Simulation summary

La₃HfSb₅ in P6₃/mcm, hexagonal, neutral Sb antisite on the Hf site (Sb_Hf), 36-atom cell, from the pure elements by r²SCAN -> defect formation energy 3.13 eV
Ca₂RhAl₃ in P6₃/mmc, hexagonal, (101̄0) surface plane, 4.8 Å film by PET-OMat-S (machine-learned potential) -> surface energy σ 0.80 J/m^2
Au₃Ag₅In₄ in P3m1, trigonal, neutral In antisite on the Ag site (In_Ag) (next to 12 Ag), 48-atom cell by PBEsol -> mean density of states in a window of roughly ±0.4 eV centred on E_F 0.324 states/eV per atom
LiNbO3-type ZnGeO3 in R3c by rigid-ion Morse (force field) -> volume 9.4 Å^3/atom
Zr₂Al₂Si₂C₅ in R3̄m, rhombohedral, neutral Si antisite on the Zr site (Si_Zr), 33-atom cell by PBEsol -> mean density of states in a window of roughly ±0.4 eV centred on E_F 0.152 states/eV per atom
W10GeSi5 in C2, Al substituting for Si (next to 2 Ge and 8 W), 1 in 10 by r²SCAN -> cell parameter a 10.87 Å, unit-cell parameter b 9.680 Å, c-axis lattice parameter 4.956 Å, avg. dopant–NN distance (10 neighbors) 2.614 Å, volume change per atom 0.523 %
Li₂VGeO₅ in P4/nmm, tetragonal, substitutional Pb impurity at the Ge site (Pb_Ge), 1 in 4 by BEEF-vdW -> total spin moment per cell 1.999 Bohr magnetons, maximum local spin moment 0.499 Bohr magnetons
Hf₄CuSi in P4/mcc, tetragonal, neutral interstitial O (Oᵢ), 24-atom cell by r²SCAN -> mean density of states in a window of roughly ±0.4 eV centred on E_F 0.780 states/eV per atom
Zr₂Ta₂WC₅ in C2/m, monoclinic by HSE06 -> mean density of states in a window of roughly ±0.4 eV centred on E_F 0.218 states/eV per atom
ScPt₇ in Fm3̄m, cubic, substitutional Au impurity at the Pt site (Au_Pt) (next to 10 Pt and 2 Sc), 1 in 28 by r²SCAN -> cell parameter a 7.935 Å, avg. dopant–NN distance (12 neighbors) 2.822 Å, volume change per atom 0.447 %
FePt₂ in I4/mmm, tetragonal, (001) surface plane, 5.7 Å film by PBEsol -> surface energy σ 1.84 J/m^2
ordered LaP₀.₂Sb₀.₈ in I4/mmm, tetragonal, (100) surface plane, 9.0 Å film by PBEsol -> electron work function 3.50 eV
Pt2NiCu4 in C2/m by BEEF-vdW -> mean density of states in a window of roughly ±0.4 eV centred on E_F 0.630 states/eV per atom
Sr₈N₄O in F4̄3m, cubic, (001) surface plane, 16.2 Å film by HISS+SOC -> calculated VBM–CBM gap 0.00 eV
Pd₇ZnAs₂Te₂ in I4/mmm, tetragonal, substitutional Bi impurity at the As site (Bi_As), 1 in 4 by HSE06 -> mean density of states in a window of roughly ±0.4 eV centred on E_F 0.304 states/eV per atom
Ba3Hf2ZrO9 in P-3m1, S substituting for O (next to 1 Hf and 1 Zr), 1 in 18 by HSE06 -> calculated largest gap near E_F 3.539 eV, calculated E_gap (HOMO-LUMO) 3.539 eV
scheelite-type YVO₄ by B3LYP -> calculated largest gap near E_F 4.648 eV, calculated E_gap (HOMO-LUMO) 4.648 eV [measured: YVO4 (zircon, I41/amd): band gap = 3.8 eV (single crystal, optical absorption and reflectance)]
FrCsKNbO4 in I-4 by TASK -> CBM effective mass 0.64 mₑ
rhombohedral BiAlO₃, substitutional Ti impurity at the Bi site (Ti_Bi), 1 in 8 by DD-r2SCANH -> calculated E_gap (HOMO-LUMO) 3.341 eV, total spin moment per cell 1 Bohr magnetons, maximum local spin moment 0.784 Bohr magnetons
Mo₄Rh₈Co₃Ni in Cm, monoclinic by r²SCAN -> E_form -0.15 eV per atom
In7Ag in P-6m2 by LDA (remark: doubtful: the cell and its end members may not have kept one structure) -> alloy formation energy referenced to the P63/mmc phases of silver and indium 46.79 meV per atom
Mn₂AuN in R3̄m, rhombohedral, neutral N vacancy (V_N), 28-atom cell by r²SCAN -> mean density of states in a window of roughly ±0.4 eV centred on E_F 0.527 states/eV per atom, spin polarization around the Fermi energy 3.78 %, total spin moment per cell 53.25 Bohr magnetons, maximum local spin moment 3.655 Bohr magnetons
ScHf3N4 in Pm-3m, neutral N vacancy (next to 6 Hf), 32-atom cell by PBEsol -> mean density of states in a window of roughly ±0.4 eV centred on E_F 0.292 states/eV per atom
RbHS in R3m by HSE12s -> calculated VBM–CBM gap 4.24 eV
CuInW₂O₈ in P2, monoclinic, substitutional N impurity at the O site (N_O) (site 3 of 4), 1 in 16 by PBEsol -> calculated largest gap near E_F 1.030 eV, calculated E_gap (HOMO-LUMO) 0.000 eV
CsPrS₂ in P6₃/mmc, hexagonal by HSE06 -> maximum local spin moment 2.030 Bohr magnetons
ordered Hf₀.₅Zr₀.₅Sn₃S₈ in Cm, monoclinic by PET-MAD-S 1.6+D3(BJ) (machine-learned potential) -> E_form -0.93 eV per atom
KMnF₄ in P2₁/c, monoclinic, neutral native K interstitial (Kᵢ), 24-atom cell by PBEsol+U -> total spin moment per cell 17 Bohr magnetons, maximum local spin moment 4.385 Bohr magnetons
Cu₂SiS₃ in Imm2, orthorhombic, (100) surface plane, 10.9 Å film by HSE06 -> valence band maximum below the vacuum level 6.05 eV
TaRu₂Ge in I4/mmm, tetragonal, (100) surface plane, 10.3 Å film by HSE06 (remark: doubtful: it includes the strain energy of another functional's geometry) -> surface energy σ 2.62 J/m^2
Zn4S3Te in R3m, neutral S vacancy (site 1 of 3), 32-atom cell by HSE06 (remark: doubtful) -> calculated largest gap near E_F 0.615 eV
Cr₄GeSe₈ in F4̄3m, cubic, neutral Se antisite on the Cr site (Se_Cr), 26-atom cell, from the pure elements by LDA (remark: doubtful: it includes the strain energy of another functional's geometry) -> defect formation energy 1.47 eV